Calculated properties

| Crystal | Space group | System | Theory | Remark | Result | observed |
|---|---|---|---|---|---|---|
| VWB4 | Pmmm, no. 47 | - | r2SCAN+SOC | - | mean atomic volume 8.3 A^3/atom | - |
| LaAsS | Pnma, no. 62 | - | DFT (r2SCAN) | doubtful: it includes the strain energy of another functional's geometry | E_form -1.91 eV/atom | - |
| C6H22F4N2Sn | P-1, no. 2 | - | DFT (r2SCAN) | - | mean electronic dielectric constant ε_∞ 2.265; directionally averaged long-wavelength refractive index 1.505 | - |
| LaInS2 | R-3m, no. 166 | - | hybrid DFT (HSE06) | - | mean atomic volume 29.0 A^3/atom | - |
| In5N2As2Sb | R3m | +1% uniaxial strain along [0001] | DFT (r2SCAN) | - | strain-induced change in total energy 0.851 meV atom⁻¹; axial stress under uniaxial loading (tensile positive) 1.200 GPa | - |
| LaLuAl2O6 | P4/mmm, no. 123 | at a pressure of 6 GPa | vdW-DF2 | - | electron effective mass m* 0.65 m_0 | - |
| Zr3Ru2Pt | P4/mmm, no. 123 | - | DFT (r2SCAN) | - | theoretical density 10.44 g/cm³; average nearest-neighbor distance 2.836 Å; unit-cell edge length a 3.249 Å; unit-cell parameter c 10.11 Å; avg. NN distance at the Zr site (14 neighbors) 3.038 Å | - |
| Mo7RhNi2 | P3m1, no. 156 | in the Ru7RhNi2 lattice | optB88-vdW | - | computed band gap 0.00 eV | - |
| BaSn | P4/mmm, no. 123 | - | TPSS | - | computed band gap 0.00 eV | - |
| Ta2Mo8AlNi | P-1, no. 2 | - | HISS+SOC | - | electronic DOS in a window of about ±0.4 eV centered on the Fermi energy 0.575 states/eV per atom | - |
| AgAlTiSe4 | I-4, no. 82 | - | HSE03 | - | computed E_g^dir 2.131 eV | - |
| Nb3VAu2 | Pm | - | DFT (r2SCAN) | - | unit-cell edge length a 4.256 Å; cell parameter along the b axis 3.514 Å; unit-cell parameter c 7.097 Å; theoretical density 11.87 g/cm³; average nearest-neighbor distance 2.761 Å | - |
| RbAgSiF6 | P312, no. 149 | - | hybrid DFT (HSE06) | - | computed band gap 5.38 eV | - |
| RuCoNi2Si8 | R-3m, no. 166 | at a pressure of 9 GPa | HISS | - | computed band gap 0.00 eV | - |
| Gd2BiO2 | I4/mmm | - | DFT-PBEsol | - | mean atomic volume 20.2 A^3/atom | - |
| LiF2H | R-3m | +4.5% biaxial strain in the (11-20) plane, other dimensions held | DFT-PBEsol | doubtful | static relative permittivity 12.9 | - |
| Ca2AuO2Cl | R-3m | -1% biaxial strain in the (0001) plane | hybrid DFT (HSE06) | - | computed E_g^dir 4.018 eV; strain-induced change in total energy 1.562 meV atom⁻¹; average in-plane normal stress (+ tensile, − compressive) -1.326 GPa | - |
| Sr4PSbICl | P1 | - | DFT-PBEsol | - | E_form -1.49 eV/atom | - |
| Ga3PAsSb | P3m1, no. 156 | - | DFT (r2SCAN) | - | unit-cell edge length a 4.070 Å; unit-cell parameter c 39.93 Å; theoretical density 5.066 g/cm³; average nearest-neighbor distance 2.440 Å | - |
| Be2HgSSe2 | Cmc21 | - | DFT-PBEsol | - | Θ_D (elastic) 311.2 K | - |
| In7NAs6 | R3m | -1.6% biaxial strain in the (0001) plane | MACE-MPA-0 (machine-learned potential) | - | strain-induced change in total energy 4.854 meV atom⁻¹; average in-plane normal stress (+ tensile, − compressive) -1.791 GPa | - |
| InGa6N4As3 | R3m, no. 160 | - | PET-OMat-S (machine-learned potential) | - | mean atomic volume 17.1 A^3/atom | - |
| Pd4AuCuSn4 | Pm, no. 6 | - | DFT (r2SCAN) | - | computed band gap 0.00 eV | - |
| MgPb3Sn2Se6 | P3m1, no. 156 | uniaxial strain ∥ [11-20]: -2% | DFT-PBEsol | - | strain-induced change in total energy 2.010 meV atom⁻¹; axial stress under uniaxial loading (tensile positive) -1.203 GPa | - |
| TiSnO4 | I-4m2, no. 119 | - | hybrid DFT (HSE06) | - | computed E_g^dir 4.296 eV | - |
| Y2Mn2Ga2C | C2/m, no. 12 | - | DFT (r2SCAN) | - | E_form -0.52 eV/atom | - |
| Ti2Fe2RhNiAl2 | P-4m2, no. 115 | - | DFT-PBEsol | doubtful | electronic DOS in a window of about ±0.2 eV centered on the Fermi energy 0.436 states/eV per atom | - |
| YZr2Rh4Zn | R-3m, no. 166 | in the ScZr2Rh4Zn lattice | DFT (r2SCAN) | - | average nearest-neighbor distance 2.661 Å; avg. NN distance at the Y site (8 neighbors) 2.787 Å | - |
| C40H60N2O6 | P-1, no. 2 | at a pressure of 2 GPa | N12-SX | - | computed E_g^dir 1.677 eV | C40H60N2O6 (P-1): optical gap = 1.91 eV (film, optical absorption) |
| HfSn2SiO8 | Pmmm, no. 47 | - | mBJ | - | computed band gap 3.66 eV | - |
| RbTe | Pbam, no. 55 | - | GW (G0W0 from PBE) | - | computed E_g^dir 2.258 eV | - |
| Pt2NiGa | P4/mmm, no. 123 | - | DFT (r2SCAN) | - | total magnetic moment per atom 0.22 μB/atom | - |